Fr(NH3)NH2 (Pnma, orthorhombic) by DFT-r2SCAN => computed Eg^dir 2.72 eV, computed band gap with SOC 2.70 eV, computed min. direct gap (incl. SOC) 2.73 eV
Li2Mg3Cl8 (C2/m) by DFT-HSE06 => computed Eg^dir 6.88 eV, computed band gap with SOC 6.85 eV
ScAlCr2S6 (R3, rhombohedral) by DFT-HSE06 => computed Eg^dir 1.96 eV
Ba2MgP2 (Ibam) by DFT-HSE06 => computed Eg^dir 1.26 eV, computed band gap with SOC 1.26 eV
C26H24Cd2N6O14 (P-1, triclinic) by DFT-HSE06 => computed Eg^dir 3.17 eV, computed band gap with SOC 3.13 eV
Y2AgAuS4 (P-6m2, hexagonal) by DFT-HSE06 => computed Eg^dir 3.07 eV, computed band gap with SOC 2.68 eV, computed min. direct gap (incl. SOC) 2.96 eV
K4As2O5 (Cm, monoclinic) by DFT-HSE06 => computed Eg^dir 4.77 eV, computed band gap with SOC 4.66 eV
silver bismuth selenide (R-3m, rhombohedral) by DFT-HSE06 => computed Eg^dir 2.19 eV, computed band gap with SOC 1.10 eV, computed min. direct gap (incl. SOC) 1.63 eV [experimental value: AgBiSe2 (P-3m1): band gap = 0.6 eV (at an unstated temperature)]